First-principles data

Compound, Symmetry, Case, Functional, Remark, Result, measured
trigonal PbCd5SeTe5, P3m1, -, MACE-MPA-0 (machine-learned potential), -, cell volume per atom 37.6 Å^3/atom, -
BaPbTi2O6, P4/mmm, -, rSCAN, -, cell volume per atom 12.4 Å^3/atom, -
SnS2, -, "2D form, +4% uniaxial strain along a shortest lattice vector", PBEsol0, -, calculated minimum direct energy gap 3.331 eV, -
cubic WCl6, Im-3m, +1% biaxial strain in the (001) plane, r2SCAN+rVV10, -, cell volume per atom 34.7 Å^3/atom, unstrained WCl6 (R-3): volume 25.50 Å³/atom (diffraction)
tetragonal Pb2TiSnO6, P4/mmm, -, GGA-PBEsol, -, cell volume per atom 12.8 Å^3/atom, -
trigonal Zr3STe5, P3m1, -1% biaxial strain in the (0001) plane, PBE+D3(BJ), -, electronic DOS in a window of about ±0.2 eV centered on the Fermi energy 0.327 states/eV per atom; elastic strain energy 1.407 meV/atom; direction-averaged in-plane stress σip (positive for tension) -0.859 GPa, -
tetragonal BaSrTi2O6, P4mm, -, AM05, -, electron band mass 0.57 m_0, -
SnPt3S2Se6, -, "sheet, -1.6% uniaxial strain along a shortest lattice vector", PET-OMat-S (machine-learned potential), -, elastic strain energy 2.007 meV/atom; uniaxial stress (tension positive) -1.026 N/m, -
tetragonal PbSrZrSnO6, P4/mmm, at 2.5 GPa, GGA-PBEsol, -, volumetric change -1.472 %, -
rock-salt LiCl, Fm-3m, +2% biaxial strain in the (110) plane, GW (G0W0 from PBE), -, calculated minimum direct energy gap 8.979 eV, unstrained LiCl (Fm-3m): band gap 9.4 eV
zinc-blende GaAs, -, -, PBE+D3, -, calculated minimum direct energy gap 0.212 eV, "band gap 1.42 eV (zincblende, 300 K, spectroscopic ellipsometry)"
tetragonal HfZrSe4, P-4m2, at 1 GPa, GGA-PBEsol, -, cell volume per atom 22.8 Å^3/atom, -
lacunar spinel Mo4GaSe8, -, "+2.4% biaxial strain in the (110) plane, other dimensions held", GGA-PBEsol, -, maximum atom-resolved spin moment 0.164 Bohr magnetons; elastic strain energy 10.63 meV/atom; direction-averaged in-plane stress σip (positive for tension) 4.024 GPa, -
HfZr3TiN5, Cm, -1.2% uniaxial strain along [001], GGA-PBEsol, -, electronic DOS in a window of about ±0.2 eV centered on the Fermi energy 0.358 states/eV per atom; elastic strain energy 1.711 meV/atom; applied uniaxial stress (σ > 0 for tension) -3.960 GPa, -
Al3PAs2, Imm2, -1% uniaxial strain along [010], GFN1-xTB (tight binding), -, cell volume per atom 21.4 Å^3/atom, -
1T-TiSe2, P-3m1, -, optB88-vdW, -, lowest zone-center optical phonon frequency (negative if imaginary) 125.7 cm-1, -
hexagonal BaLu2Zr, P-6m2, -, PET-OMat-S (machine-learned potential), -, cell volume per atom 32.1 Å^3/atom, -
hexagonal MoSiC2, P6_3mc, P3m1 order with 50% unlike pairs, GGA-PBE, -, electronic DOS in a window of about ±0.4 eV centered on the Fermi energy 0.510 states/eV per atom; relative energy taking the P3m1 atomic ordering with 25% unlike-species pairs as zero 122.8 meV/atom, -
rhombohedral NaOH, R3m, +0.75% shear strain between [0001] and [11-20], GGA-PBE, -, calculated minimum direct energy gap 3.526 eV, -
orthorhombic AgLiTa2S6, Cmmm, -, LAK, -, calculated electronic band gap 0.00 eV, -
tetragonal Cu5FBr4, I4/mmm, at 3 GPa, GGA-PBEsol, -, electronic DOS in a window of about ±0.2 eV centered on the Fermi energy 0.087 states/eV per atom, -
orthorhombic AlB5P6, Amm2, at 4 GPa, LDA, -, electronic DOS in a window of about ±0.4 eV centered on the Fermi energy 0.105 states/eV per atom, -
cubic Ga3O4, Fd-3m, -0.8% uniaxial strain along [001], GFN1-xTB (tight binding), -, elastic strain energy 0.269 meV/atom; applied uniaxial stress (σ > 0 for tension) -0.929 GPa, -
TiSnS2Se2, -, 2D form, GGA-PBEsol, doubtful, E_vac − EF 5.83 eV, -
orthorhombic YFe6Ga6, Immm, on the lattice of HfFe6Ga6, GGA-PBE, -, magnetic moment per atom 0.79 μB per atom, "unstrained YFe6Ga6 (alloy, I4/mmm): saturation moment per atom 0.6615 μB (magnetization)"
trigonal HgMnS2, P3m1, -, MACE-MPA-0 (machine-learned potential), -, cell volume per atom 24.8 Å^3/atom, -
Cs2CaV4O12, P4/mmm, -, TPSS, -, formation energy per atom -2.44 eV atom⁻¹, -
tetragonal BaSrZr2O6, P4/mmm, -, rigid-ion Morse (force field), -, cell volume per atom 14.6 Å^3/atom, -
HfW2Mo3C6, P3m1, -, MACE-MPA-0 (machine-learned potential), -, formation energy per atom -0.11 eV atom⁻¹, -
hexagonal SrZn2, P6/mmm, at 3 GPa, RPBE, -, cell volume per atom 24.7 Å^3/atom, SrZn2 (Imma) at ambient pressure: volume 24.28 Å³/atom (diffraction)
MnCl2, C2/m, -, r²SCAN, -, maximum atom-resolved spin moment 4.515 Bohr magnetons, -
hexagonal Ir6GeSi2, P-62m, -, MACE-MPA-0 (machine-learned potential), without LO-TO splitting, ω_max(Γ) 425 cm-1, -